With GFN1-xTB (tight binding), we obtain for normal spinel magnesium gallium oxide (under biaxial strain of +1.5% in the (001) plane) an average volume per atom of 11.1 A^3/atom.
Calculations on Ge13 Sn1 (Cm) (under biaxial strain of -1% in the (010) plane) with GFN1-xTB (tight binding) yield a strain energy of 1.834 meV per atom and an average in-plane stress (tensile positive) of -1.134 GPa.
Calculations on Al1 O3 Y1 (P3m1) with SevenNet-0 (machine-learned potential) yield a heat of formation of -3.02 eV/atom. As measured, Al1 O3 Y1 (perovskite, Pnma) has a formation enthalpy of -3.7589 eV/atom (298 K).
With DFT (PBE), we obtain for Co5 Ge2 Si3 (P4/mmm) (remark: doubtful: it includes the strain energy of another functional's geometry) a heat of formation of -0.25 eV/atom.
With DFT (PBE), we obtain for NbWO4 (Cmmm) (+0.8% biaxial strain in the (001) plane) a lattice parameter a of 7.091 Å, a unit cell dimension b of 7.158 Å, a c lattice constant of 2.782 Å, a ρ$_{calc}$ of 8.016 g/cm³, a mean NN distance of 2.022 Å and a distance from tungsten to the closest atom in its first coordination shell of 1.984 Å.
Calculations on Pt1 Te4 V1 (P2/m) (under biaxial strain of -2.4% in the (001) plane) with DFT (PBE) yield a net spin moment of 0.28 μB/atom.
With revPBE, we obtain for rutile titanium(IV) oxide (P4$_{2}$/mnm) (+1% strain applied along the [001] axis) an average volume per atom of 10.8 A^3/atom. Experimentally, unstrained TiO2 (P42/mnm) has a volume of 10.41 Å³/atom (diffraction).
With DFT-LDA, we obtain for TiTaAl6 (P4/mmm) a Fermi-level density of states of 0.269 states/eV per atom.
With r2SCAN meta-GGA, we obtain for Be1 Cd1 Hg1 Se3 (P3m1) a ρ$_{calc}$ of 6.202 g/cm³, a mean NN distance of 2.438 Å, a lattice parameter a of 4.087 Å, a c lattice constant of 10.34 Å and a mean bond length between the Be site and its 4 nearest neighbours of 2.377 Å.
With DFT (PBEsol), we obtain for cubic SrTiO3 (Pm-3m) (remark: without LO-TO splitting) an ω$_{max}$(Γ) of 533 1/cm. Measurements on it find a highest zone-centre phonon of 546 cm⁻¹ (cubic perovskite, earlier experimental reports).
With GW (G₀W₀@LDA), we obtain for KNaH2S2 (Pm) (-1% biaxial strain in the (001) plane) a calculated bandgap energy of 4.94 eV.
With PBE+D3(BJ), we obtain for Al4 S1 Se1 Te2 (P3m1) (at p = 1 GPa) an average volume per atom of 25.7 A^3/atom.
Calculations on anatase hafnium(IV) oxide (I4$_{1}$/amd) with DFT (PBE) yield a total-energy difference E − E_P21/c of -4.99 meV per atom.
With PW91, we obtain for Ge1 Ti1 (F-43m) a calculated bandgap energy of 0.27 eV.
Calculations on Mn2SSe (P-6m2) (-1% uniaxial strain along [1-100]) with LAK yield a net spin moment of 0.00 μB/atom.
With PET-MAD-S 1.6 (machine-learned potential), we obtain for C3 Mo2 Si1 Zr2 (P6$_{3}$mc) (-1% strain applied along the [0001] axis) a strain energy of 0.752 meV per atom and a longitudinal stress in uniaxial tension (+) or compression (−) of -1.923 GPa.
Calculations on LiAsO2 (R-3m) with DFT (PBE) yield a lowest Γ-point phonon frequency excluding acoustic modes (imaginary reported as negative) of -228.9 1/cm and a direction-averaged optical dielectric constant of 6.479.
Calculations on Ge2Bi2Te5 (Cm) with DFT (PBEsol) yield a heat of formation of -0.10 eV/atom. In the lab, Ge2Bi2Te5 (P-3m1) shows a formation enthalpy of -210 kJ/mol (powder, 298 K, EMF of concentration cells).
Calculations on Cd1 S5 Zn4 (I-4m2) with DFT (PBE) yield a θ$_{D}$ from elastic constants of 313.8 K.
With DFT (PBEsol), we obtain for a nanosheet of Bi1 I6 Sb1 (biaxial in-plane strain ε = -0.8%) an E$_{vac}$ − E$_{CBM}$ of 3.89 eV.
Calculations on Ag1 Al1 Ca1 Li1 (F-43m) with DFT (PBEsol) yield a bulk modulus K of 47 GPa.
With DFT (PBE), we obtain for Au2 I2 P1 Te3 (Pm) (under biaxial strain of +2% in the (001) plane) a lattice parameter a of 4.675 Å, a unit cell dimension b of 4.149 Å, a c lattice constant of 12.84 Å, a ρ$_{calc}$ of 7.080 g/cm³, a mean NN distance of 2.823 Å and a distance from tellurium to the closest atom in its first coordination shell of 2.548 Å.
Calculations on Se4 Sn1 Ti1 (P-3m1) with PBE+D3(BJ) yield a ρ$_{calc}$ of 5.925 g/cm³, a mean NN distance of 2.673 Å, a lattice parameter a of 3.645 Å, a c lattice constant of 23.51 Å and a mean bond length between the Ti site and its 6 nearest neighbours of 2.605 Å.
Calculations on La1 O6 Sc2 Ti1 (P-3m1) with SevenNet-0 (machine-learned potential) yield an average volume per atom of 13.5 A^3/atom.